Computed values

TiVB2 (Pmc21) was studied in r2SCAN meta-GGA, where its volume per atom equals 9.8 Å³ per atom.
Experiment gives Pt3Te4 (R-3m) at ambient pressure a volume of 23.21 Å³/atom (diffraction). Within PET-OMat-S (machine-learned potential), mitrofanovite Pt3Te4 (under 1 GPa pressure) is found to have a volume per atom of 24.3 Å³ per atom.
Zr2SiC (P63/mmc, hexagonal) was studied in SG4, where its volume per atom equals 15.8 Å³ per atom.
Ba5Sb2OS (P4/mmm, tetragonal) was studied in MACE-MPA-0 (machine-learned potential), where its volume per atom equals 37.4 Å³ per atom.
Measurements on Ag2O (Pn-3m) find a volume of 17.50 Å³/atom (diffraction). Within PET-OMAD-S (machine-learned potential), Ag2O (Fd-3m) is found to have a volume per atom of 34.4 Å³ per atom.
Within r2SCAN meta-GGA, ordered Ba0.75Sr0.25PdTe (C2, monoclinic) (biaxial ε_∥ = +0.75%, (010) plane) is found to have a volume per atom of 29.3 Å³ per atom.
Au3Ta (Pmmn, orthorhombic) was studied in PET-OMat-S (machine-learned potential), where its volume per atom equals 17.7 Å³ per atom.
Within DFT (PBEsol), SrBiFeNbO6 (R3) is found to have a volume per atom of 12.8 Å³ per atom.
Within Stillinger-Weber (force field), Cd2Hg2Se3Te (P3m1) is found to have a volume per atom of 29.4 Å³ per atom.
Within PET-OMAD-S (machine-learned potential), ordered CsBa0.5Sr0.5TeF (P4mm, tetragonal) (under 6 GPa pressure) is found to have a volume per atom of 27.1 Å³ per atom.
ordered Ag2Se0.5S0.5 (R-3m, rhombohedral) was studied in DFT (PBEsol), where its volume per atom equals 19.0 Å³ per atom.
Experiment gives C6H4BrNO (P21) a volume of 11.84 Å³/atom (100 K, diffraction). Within r2SCAN+D3(BJ), C6H4BrNO (P21, monoclinic) is found to have a volume per atom of 11.9 Å³ per atom.
CH4As2Te (P21/c, monoclinic) was studied in r2SCAN+D3(BJ), where its volume per atom equals 19.4 Å³ per atom.
FeC6Si2N6 (P-3m1) was studied in rev-vdW-DF2, where its volume per atom equals 15.4 Å³ per atom.
Pt12Zn3Mn (Im-3m, cubic) was studied in DFT (PBEsol), where its volume per atom equals 14.5 Å³ per atom.
Cu4PbSrO6 (C2/m, monoclinic) (under uniaxial strain of -3% in the [100] direction) was studied in DFT (PBEsol), where its volume per atom equals 13.2 Å³ per atom.
Within rev-vdW-DF2, ordered PtS0.2Se0.8Te (P3m1, trigonal) (biaxial ε_∥ = +0.5%, (0001) plane) is found to have a volume per atom of 22.4 Å³ per atom.
Within MACE-MPA-0 (machine-learned potential), MgAs4O8 (P-1, triclinic) (remark: doubtful: a label or description may not fit the structure that was computed) is found to have a volume per atom of 15.2 Å³ per atom.
Experimentally, AgAuCl4 (C2/c) has a volume of 24.88 Å³/atom (diffraction). Within HSE06+D3, silver tetrachloroaurate (AgAuCl4) (C2/m, monoclinic) is found to have a volume per atom of 27.9 Å³ per atom.
When C4Cl4S3 (P-1) at ambient pressure is measured, the volume is 21.18 Å³/atom (180 K, diffraction). Within PET-OMAD-S+D3(BJ) (machine-learned potential), C4Cl4S3 (P-1, triclinic) (under 3 GPa pressure) is found to have a volume per atom of 16.5 Å³ per atom.
Within BEEF-vdW, PtBaK2O4 (I-4m2, tetragonal) is found to have a volume per atom of 18.4 Å³ per atom.
AuInSc2Se4 (P2/m, monoclinic) was studied in DFT (PBEsol), where its volume per atom equals 22.7 Å³ per atom.
Ti3S3Se2Te (P3m1, trigonal) was studied in rev-vdW-DF2, where its volume per atom equals 21.3 Å³ per atom.
Within PET-OMAD-S (machine-learned potential), ordered In0.75Ga0.25Te0.75Se0.25 (Cm, monoclinic) is found to have a volume per atom of 26.8 Å³ per atom.